Sc4Sn3S12 (P2/m, #10) by r2SCAN -> volume 23.1 Å³ per atom
CuScS2 (P1, #1), no spin by r2SCAN -> density 3.91 g/cm³, cohesive energy 4.93 eV/atom
CsYHgSe3 (Cmcm) by G0W0@r²SCAN (with r²SCAN's spin-orbit coupling added) -> calculated least direct gap by G0W0 with spin-orbit coupling 2.72 eV, calculated excess of the least direct gap over the band gap by G0W0 with spin-orbit coupling 0.00 eV
Cs2HgCl4 (P2_1/m, #11) by r²SCAN+rVV10 -> magnetic moment 0.00 μB per atom
Cd2Mn5Fe2S10 (P1, #1) by r²SCAN+rVV10 -> density 3.74 g/cm³, cohesive energy 4.05 eV/atom
CsFe2F7 (Immm) by r²SCAN+U -> formation energy -2.75 eV per atom
CuHgSeBr (Pmma, #51) by HSE06+D3 -> volume 25.0 Å³ per atom; vs measured: volume = 25.45 Å³/atom (diffraction)
La2Pd2Cd (P4/mbm) by r2SCAN -> density 8.11 g/cm³, states at Fermi level 0.606 per eV per atom
Cs2LiNbS4 (Fddd, #70) by r²SCAN+rVV10 -> formation energy -1.48 eV per atom
cubic Na3AlH6 by r2SCAN -> density 1.49 g/cm³, energy above competing phases 34 meV/atom, cohesive energy 2.31 eV/atom; vs measured: Na3AlH6 (P21/c): density = 1.45 g/cm³
RbKS (Pnma, #62) by G0W0@r²SCAN -> least direct gap by G0W0 from r2SCAN 4.30 eV, excess of the least direct gap over the band gap by G0W0 from r2SCAN 0.00 eV
RhGeAs (Pmn2_1, #31) by HSE06 -> calculated band gap 0.00 eV